Simulation summary

We ran hybrid DFT (HSE06) on Rh$_{2}$B$_{3}$ (P6$_{3}$/mmc) and found that its bulk elastic modulus is 283 GPa.
We ran DFT (LDA) on BI3 (P63/m) (at 4 GPa) and found that its electron effective mass is 0.69 mₑ.
As measured, AuSe (C2/m) has a volume of 23.11 Å³/atom (diffraction). When AuSe (I4/m) is calculated with DFT (PBEsol), the volume is 24.0 A^3/atom.
When Al$_{2}$Ga$_{3}$InN$_{6}$ (R3) ((11$\bar{2}$0) biaxial strain, ε = -1%) is calculated with DFT (r2SCAN), the volume is 11.5 A^3/atom.
When In<sub>2</sub>GaAlN<sub>4</sub> (Amm2) (+1% [100] uniaxial strain) is calculated with HSE06+BSE, the median optical transition energy E$_{med}$ is 6.141 eV.
When V5Pd (P4/mmm) is calculated with MEAM (force field), the volume is 14.1 A^3/atom.
When WY$_{6}$O$_{12}$ (R$\bar{3}$) is calculated with GW (G₀W₀@HSE06), the theoretical energy band gap is 5.26 eV.
We ran DFT (PBEsol) on MgInBr3 (Pnma) and found that its ΔE$_{f}$ is -1.28 eV per atom.
When Au$_{3}$Pd$_{5}$Co$_{2}$Fe$_{2}$ (Cm) is calculated with DFT (r2SCAN), the density of electronic states g(E) within roughly 0.4 eV on either side of the Fermi level is 0.607 states/eV per atom, the spin polarization near the Fermi level is -58.66 % and the largest local spin magnetic moment μ$_{spin}$ is 3.489 μB.
We ran AM05 on Li$_{4}$OBr$_{2}$ (I4/mmm) ((110) biaxial strain, ε = +1%) and found that its volume is 15.4 A^3/atom.
When Sn$_{2}$NiCu$_{5}$ (R3m) is calculated with OFR2, the theoretical energy band gap is 0.00 eV.
We ran PET-OMAD-S (machine-learned potential) on Cd$_{4}$CuPd$_{5}$ (P4/mmm) and found that its volume is 15.8 A^3/atom.
We ran r2SCAN+SOC on ZnPdLa (Pnma) (under uniaxial strain of -1% in the [001] direction) and found that its density of electronic states g(E) within roughly 0.4 eV on either side of the Fermi level is 0.639 states/eV per atom.
We ran PET-OMat-S (machine-learned potential) on NiAgIr6 (P4/mmm) and found that its volume is 14.5 A^3/atom.
We ran r2SCAN+D3(BJ) on C$_{2}$F$_{3}$N (Cmc2$_{1}$) (at p = 3 GPa) (remark: doubtful) and found that its directionally averaged hole effective mass (harmonic mean) is 6.413 mₑ.
As measured, NaNiO2 (C2/m) has a volume of 9.98 Å³/atom (diffraction). When sodium nickel dioxide (P2/c) is calculated with SevenNet-0 (machine-learned potential), the volume is 10.3 A^3/atom.